Computed values

## SiO2 (space group P21/c), -2.4% biaxial strain in the (001) plane
optPBE-vdW results
mean atomic volume: 13.5 Å³ per atom
experimental value: unstrained SiO2 (P3221): volume 12.56 Å³/atom (diffraction)

## F4 Ga1 In1 (space group No. 15)
PBEsol results
mean atomic volume: 14.2 Å³ per atom

## Ga1 Hf2 Mn3 (space group No. 166), biaxial ε∥ = +0.5%, (0001) plane
PBEsol results
mean atomic volume: 14.1 Å³ per atom

## Pt5Ag4 (space group I4/mmm)
HSE06 results
mean atomic volume: 16.0 Å³ per atom

## Ag1 Al2 Na1 S4 (space group No. 82), biaxial ε∥ = +2%, (001) plane
N12 results
mean atomic volume: 21.4 Å³ per atom

## Be3 S3 Se1 Zn1 (space group No. 156)
MACE-MPA-0 (machine-learned potential) results
mean atomic volume: 16.8 Å³ per atom

## Mo3 Pb1 (space group No. 223)
HSE06 results
mean atomic volume: 16.8 Å³ per atom

## Ca2 La1 O6 Ta1 (space group No. 148), at p = 10 GPa
OFR2 results
mean atomic volume: 13.4 Å³ per atom

## Mo3 Nb1 V2 (space group No. 12)
LDA results
mean atomic volume: 14.6 Å³ per atom

## Hg5 Se3 Te2 (space group No. 12)
PET-OMAD-S (machine-learned potential) results
mean atomic volume: 24.5 Å³ per atom

## Cd5 S1 Se1 Te3 (space group No. 160), -1.6% uniaxial strain parallel to [0001]
PET-OMAD-S (machine-learned potential) results
mean atomic volume: 30.8 Å³ per atom

## Ca1 Hf1 Pt2 Sn1 (space group No. 119)
PBEsol results
mean atomic volume: 21.5 Å³ per atom

## Bi2 Ca1 Hf1 O6 (space group No. 146), biaxial ε∥ = -3.6%, (0001) plane
r2SCAN results
mean atomic volume: 14.4 Å³ per atom

## Al2 Co3 Cu1 (space group No. 99), biaxial ε∥ = -1.5%, (001) plane
MACE-MPA-0 (machine-learned potential) results
mean atomic volume: 11.6 Å³ per atom

## beta-InSe, +1% uniaxial strain parallel to [1-100]
LDA results
mean atomic volume: 27.9 Å³ per atom

## Al1 Cu1 Ga1 Hf1 (space group No. 47)
HSE12s results
mean atomic volume: 16.1 Å³ per atom

## Al7 Ru1 (space group No. 65)
SG4 results
mean atomic volume: 15.0 Å³ per atom

## Sc2GaAlN4 (space group P4/mmm), +1.2% biaxial strain in the (001) plane
HSE06 results
mean atomic volume: 10.4 Å³ per atom

## epsilon-Ti2N (space group P42/mnm), +0.75% uniaxial strain along [110]
r2SCAN results
mean atomic volume: 12.3 Å³ per atom
experimental value: unstrained Ti2N (P42/mnm): volume 12.37 Å³/atom (diffraction)

## Mo1 W3 (space group No. 71), biaxial ε∥ = -2%, (010) plane
PBEsol results
mean atomic volume: 15.2 Å³ per atom

## Hf1 Pt3 S8 (space group No. 164)
HSE06+D3(BJ) results
mean atomic volume: 18.0 Å³ per atom

## Ni1 Pd2 Pt3 Sb6 (space group No. 148)
r2SCAN results
mean atomic volume: 20.2 Å³ per atom

## Be1 S2 Zn1 (space group No. 26)
HSE06 results
mean atomic volume: 16.9 Å³ per atom

## orthorhombic MoB, biaxial ε∥ = +1.2%, (100) plane
revTPSS results
mean atomic volume: 10.4 Å³ per atom
experimental value: unstrained MoB (I41/amd): volume 10.23 Å³/atom (diffraction)